DFT results

1. FeNbS4 [P2/m]: DFT (r2SCAN) net magnetic moment μ 0.18 μ_B/atom
2. ordered Cd0.125Zn0.875S [P3m1], +5.4% shear, axes [0001] and [1-100]: DFT (r2SCAN) E_strain 4.827 meV per atom, σ_shear 1.402 GPa
3. TiSiO4 [Cmmm], same cell size and shape as SnSiO4: GW (G₀W₀@LDA) calculated minimum vertical band gap 2.635 eV
4. Al3GaIn2N6 [P31m], uniaxially strained by -2.4% along [0001]: MACE-MPA-0+D3(BJ) (machine-learned potential) E_strain 6.968 meV per atom, uniaxial stress (tension positive) -7.461 GPa
5. ordered CsSnCl1.5Br1.5 [P-4m2]: PBE+D3 enthalpy of formation -1.56 eV per atom
6. AlZr3 [P6_3/mmc]: DFT (LDA) (remark: doubtful: it includes the strain energy of another functional's geometry) enthalpy of formation -0.29 eV per atom
7. In3AlP3As [Aem2]: DFT (PBE) (remark: doubtful: it includes the strain energy of another functional's geometry) configurational energy (Cm ordering taken as zero) 0.025 meV per atom
8. 3R-AlCuO2, (0001)-plane biaxial strain: +1.6%, cell clamped out of plane: DFT (PBE) calculated minimum vertical band gap 2.661 eV
9. Sn2Sc2Ca [P4mm], at a pressure of 2 GPa: PET-MAD-S 1.6 (machine-learned potential) volume 33.6 Å^3/atom
10. CoCrB8 [C2/m]: DFT (PBE) mass per unit volume 4.408 g/cm³, mean nearest-neighbour distance 1.787 Å, length of lattice vector a 7.113 Å, unit cell dimension b 2.971 Å, lattice parameter c 7.106 Å, conventional unit-cell parameter β 98.03 °
11. ZnKP [P6_3/mmc]: GW (G₀W₀@PBEsol) calculated minimum vertical band gap 1.450 eV
12. CoPt3Ge2Si2 [Pm]: DFT (PBE) N(E) within ~0.2 eV of EF 0.315 states/eV per atom
13. Pt3Te2, free-standing 2D crystal, biaxial in-plane strain ε = -2%: DFT (PBE) (remark: doubtful) N(E) within ~0.2 eV of EF 0.343 states/eV per atom, E_strain 13.46 meV per atom
14. ordered GaSb0.75As0.25 [P-43m], [001] axis strained by +2%, remaining dimensions unchanged: PBE+D3(BJ) N(E) within ~0.2 eV of EF 0.023 states/eV per atom
15. ordered ZrS1.5Se0.5 [P3m1]: GW (G₀W₀@PBE) calculated minimum vertical band gap 1.840 eV
16. ZrSSe [R3m]: PET-OMat-S (machine-learned potential) shear modulus (VRH average) 23.88 GPa, aggregate Young's modulus Y (VRH) 59.63 GPa, C11 76.22 GPa, C12 23.58 GPa, C13 19.67 GPa, C33 77.65 GPa
17. ordered K0.5Rb1.5NiO2 [Amm2], (001) in-plane biaxial strain of +2.4%: DFT (PBE) net magnetic moment μ 0.40 μ_B/atom
18. diamond cubic Si: DFT (LDA) VRH Poisson's ratio 0.231, estimated Vickers hardness (empirical correlation) 9.500 GPa, isotropic aggregate VP 8.742 km/s, transverse sound velocity vt of the polycrystalline aggregate 5.172 km/s, Debye temperature derived from elastic moduli 630.2 K; vs measured: Poisson's ratio = 0.22 (298 K), microindentation hardness = 1150 kgf/mm², longitudinal speed of sound = 9.1 km/s, transverse speed of sound = 5.34 km/s, Debye temperature = 645 K (diamond, 300 K)
19. Co6WTa [P-6m2], (10-10)-plane biaxial strain: +2%, cell clamped out of plane: EAM (force field) E_strain 9.273 meV per atom, mean in-plane normal stress in the tension-positive convention 5.784 GPa
20. In3AlNSb3 [Pmm2], +1% biaxial strain in the (001) plane: DFT (PBE) largest In–ligand distance in the first coordination shell 2.832 Å, ε⊥ (normal to the (001) plane) -1.231 %
21. PbSiCSn [R3m]: r2SCAN+rVV10 enthalpy of formation 0.18 eV per atom
22. AsAl3B4N8 [Pmm2]: DFT (LDA) (remark: doubtful: it includes the strain energy of another functional's geometry) enthalpy of formation -0.61 eV per atom
23. PtSnVSe6 [P3m1]: rev-vdW-DF2 length of lattice vector a 3.719 Å, lattice parameter c 16.93 Å, mass per unit volume 6.868 g/cm³, mean nearest-neighbour distance 2.596 Å
24. hexagonal ZnSe: PBE+D3(BJ) C33 116.2 GPa, C44 23.09 GPa, VRH Poisson's ratio 0.324, isotropic aggregate VP 4.334 km/s, transverse sound velocity vt of the polycrystalline aggregate 2.211 km/s, Debye temperature derived from elastic moduli 258.2 K; vs measured: ZnSe (F-43m): Poisson's ratio = 0.28 (polycrystal, CVD), longitudinal speed of sound = 4.58 km/s, transverse speed of sound = 2.46 km/s, Debye temperature = 276 K (calorimetric, T→0 limit from published cryogenic heat capacities)